First-principles data

* WS2 (space group P63/mmc), on the lattice of WSe2: rev-vdW-DF2 c33 8.99 GPa, c44 8.60 GPa, Poisson's ratio (Voigt–Reuss–Hill average) 0.140
* tungsten diselenide (WSe2) (space group #160), using the WS2 cell parameters: rev-vdW-DF2 c33 152.7 GPa, c44 48.63 GPa
* CdCl2-type cobalt chloride: DFT (LDA) c33 42.08 GPa, c44 8.28 GPa, Poisson's ratio (Voigt–Reuss–Hill average) 0.359
* In4SSe2Te (space group #156): PBE+D3(BJ) c33 36.41 GPa, c44 9.05 GPa, Poisson's ratio (Voigt–Reuss–Hill average) 0.274
* In2AlP3 (space group P3m1): DFT-PBEsol c33 137.7 GPa, c44 31.37 GPa, Poisson's ratio (Voigt–Reuss–Hill average) 0.288, empirical Vickers hardness estimate 5.403 GPa, polycrystalline P-wave velocity 5.422 km/s, S-wave velocity of the polycrystalline material 2.958 km/s
* aluminum phosphide (AlP) (space group #166): DFT-PBE c33 172.1 GPa, c44 35.60 GPa, Poisson's ratio (Voigt–Reuss–Hill average) 0.254, empirical Vickers hardness estimate 6.560 GPa, polycrystalline P-wave velocity 7.668 km/s, S-wave velocity of the polycrystalline material 4.402 km/s; vs expt.: AlP (zincblende, F-43m): Knoop hardness 500 kgf/mm² (300 K)
* ordered Sc0.5In0.5N (space group #166): DFT-PBEsol c33 358.9 GPa, c44 86.02 GPa, directional harmonic mean hole mass ⟨1/mh*⟩⁻¹ 0.401 m0
* ordered Sc0.5Al0.5N (space group #123): DFT-r2SCAN c33 409.0 GPa, c44 218.4 GPa
* wurtzite aluminum antimonide: DFT-PBE c33 105.5 GPa, c44 23.15 GPa, Poisson's ratio (Voigt–Reuss–Hill average) 0.260, empirical Vickers hardness estimate 4.300 GPa, polycrystalline P-wave velocity 4.621 km/s, S-wave velocity of the polycrystalline material 2.632 km/s; vs expt.: AlSb (F-43m): Knoop hardness 4 GPa, longitudinal speed of sound 4.85 km/s (298 K), transverse speed of sound 2.84 km/s; AlSb (zincblende, F-43m): Poisson's ratio 0.33
* Cd2S3Zn (space group #156): DFT-PBE c33 105.8 GPa, c44 17.48 GPa, Poisson's ratio (Voigt–Reuss–Hill average) 0.341, polycrystalline P-wave velocity 4.354 km/s, S-wave velocity of the polycrystalline material 2.137 km/s, elastic-constant Debye temperature TD 247.4 K
* SeTe2Zn3 (space group #119): DFT-r2SCAN c33 75.67 GPa, c44 36.18 GPa, Poisson's ratio (Voigt–Reuss–Hill average) 0.286, polycrystalline P-wave velocity 4.031 km/s, S-wave velocity of the polycrystalline material 2.208 km/s, elastic-constant Debye temperature TD 246.3 K
* As2OSr4 (space group #139): DFT-PBE c33 87.86 GPa, c44 28.34 GPa, Poisson's ratio (Voigt–Reuss–Hill average) 0.220, polycrystalline P-wave velocity 4.526 km/s, S-wave velocity of the polycrystalline material 2.711 km/s, elastic-constant Debye temperature TD 294.0 K
* BiO3Ru (space group #161): DFT-PBEsol c33 232.0 GPa, c44 85.40 GPa, Poisson's ratio (Voigt–Reuss–Hill average) 0.351, polycrystalline P-wave velocity 5.235 km/s, S-wave velocity of the polycrystalline material 2.510 km/s, elastic-constant Debye temperature TD 366.2 K
* ordered Ga0.5Al0.5N (space group #156): DFT-PBEsol c33 377.6 GPa, c44 99.17 GPa, Poisson's ratio (Voigt–Reuss–Hill average) 0.257, empirical Vickers hardness estimate 17.11 GPa, polycrystalline P-wave velocity 8.551 km/s, S-wave velocity of the polycrystalline material 4.888 km/s
* NbN (space group I41md): DFT-PBE c33 615.1 GPa, c44 212.2 GPa
* Cu2GaInO4 (space group #164): DFT-PBE c33 368.2 GPa, c44 23.07 GPa, Poisson's ratio (Voigt–Reuss–Hill average) 0.356, polycrystalline P-wave velocity 5.531 km/s, S-wave velocity of the polycrystalline material 2.618 km/s, elastic-constant Debye temperature TD 374.4 K